DFT results

compound, symmetry, case, method, remark, maximum zone-center phonon frequency (no LO-TO splitting) [cm-1], observed
LuTaO4, P2/c, +2.4% uniaxial strain along [010], PET-MAD-S 1.6 (machine-learned potential), without LO-TO splitting, 790, -
V3Cu2, I4/mmm, -, SevenNet-0 (machine-learned potential), without LO-TO splitting, 260, -
BaZnOS, P63mc, -, PBEsol, without LO-TO splitting, 594, -
D022 NbAl3, I4/mmm, -1% uniaxial strain along [100], HSE06, without LO-TO splitting, 369, -
YSc4GaN6, Pmmm, -, PET-OMAD-S+D3(BJ) (machine-learned potential), without LO-TO splitting, 671, -
Fr2TlInBr6, Fm-3m, -, HSE06, without LO-TO splitting, 169, -
CaNi4O8, R-3m, +1.5% biaxial strain in the (0001) plane, PBEsol, without LO-TO splitting, 597, -
wurtzite GaAs, -, +1.5% biaxial strain in the (11-20) plane, PBEsol, without LO-TO splitting, 263, "GaAs (P63mc): highest zone-centre phonon = 267 cm⁻¹ (nanostructure, Raman scattering at room temperature)"
ilmenite-type SnTiO3, R-3, -, r²SCAN, without LO-TO splitting, 705, "highest zone-centre phonon = 706 cm⁻¹ (powder, 300 K, Raman)"
FePtNi10, C2/m, -, PBEsol, without LO-TO splitting, 299, -
MnSi4, Im-3m, on the lattice of MnGe4, LDA, without LO-TO splitting, 363, -
ordered Mg0.4Cd0.2Hg0.2Zn0.2Se, Cm, on the lattice of Mg2CdHgZnS5, PBEsol, without LO-TO splitting, 361, -
LaRhAs, I41md, -, HSE06, without LO-TO splitting, 246, -
La2MgZnN, P4/mmm, -, LDA, without LO-TO splitting, 565, -
AuGeAs2, C2/m, +2% biaxial strain in the (100) plane, r²SCAN, without LO-TO splitting, 250, -
Ti6InSn, P-6m2, -, PBEsol, without LO-TO splitting, 272, -
In4N2PAs, I-4, -1.5% biaxial strain in the (001) plane, r²SCAN, without LO-TO splitting, 522, -
HfSn2PtS8, C2/m, +1.5% biaxial strain in the (100) plane, PBEsol, without LO-TO splitting, 330, -
Cd3Se2Te, P3m1, +3% biaxial strain in the (0001) plane, HSE06, without LO-TO splitting, 189, -
CdBi4Sb4Se, R3m, on the lattice of CdIn4Sb4Se, SevenNet-l3i5 (machine-learned potential), without LO-TO splitting, 139, -
PtNiCuAl3, P4mm, -, r²SCAN, without LO-TO splitting, 372, -
LaCo2Ga2B, P4/mmm, +2.25% shear strain between [100] and [001], PET-OMat-S (machine-learned potential), without LO-TO splitting, 528, -
CaNi3B, P4mm, -, HSEsol, without LO-TO splitting, 520, -
PbSO, P21212, -, r2SCAN+rVV10, without LO-TO splitting, 520, -